Calculated properties

ordered Sc0.6Ga0.4N (C2/m) / DFT (PBE) / D_calc: 5.246 g/cc / mean NN distance: 2.174 angstrom / a-axis length: 10.41 angstrom / cell parameter along the b axis: 3.142 angstrom / c-axis lattice parameter: 7.629 angstrom / β angle of the conventional unit cell: 119.1 degrees
monoclinic cobalt monogermanide (C2/m) / DFT (PBEsol) / a-axis length: 11.53 angstrom / cell parameter along the b axis: 3.722 angstrom / c-axis lattice parameter: 4.874 angstrom / D_calc: 8.475 g/cc / mean NN distance: 2.371 angstrom / β angle of the conventional unit cell: 99.60 degrees [measured: a = 11.65, b = 3.807, c = 4.945 Å (on the paper's own axes), density 8.24 g/cm³ (Ni3Sn4 type, pycnometric)]
PdGa5 (I4/mcm), neutral nitrogen interstitial, 24-atom simulation cell / RPBE (remark: doubtful) / density of states N(E) averaged over approximately EF ± 0.4 eV: 0.260 states/eV per atom
InGaAl2Sb4 (Pm), neutral In vacancy, 32-atom cell, from the pure elements / PET-OMat-S+D3(BJ) (machine-learned potential) / E_form: 1.9 eV
Ru (ruthenium), (0001) surface plane, 4.3 Å slab / PBEsol+SOC / WF: 5.1 eV [measured: work function 5.52 eV (single crystal, (0001) face, photoemission)]
Ge2PBr, sulfur incorporated on the bromine sublattice in a sheet, substitution level 1/8 / DFT (PBE) / a-axis length: 3.758 angstrom / cell parameter along the b axis: 4.692 angstrom / thickness between the outermost atoms: 8.652 angstrom / mean distance between the dopant and its 2 nearest neighbours: 2.310 angstrom / relative variation of the area per atom: 1.114 %
ordered Mg0.5Zn0.5Cl2 (C2/m) / PBE+D3(BJ) / arithmetic mean of the Voigt and Reuss shear moduli: 12.03 GPa / E_VRH: 30.64 GPa
Ag2S (silver sulfide) (Cmcm), (010) surface plane, 3.5 Å slab / HSE06@PBE / calculated lowest direct band-gap energy E_dir: 3.402 eV [measured: bulk Ag2S (P21/c): band gap 1.14 eV]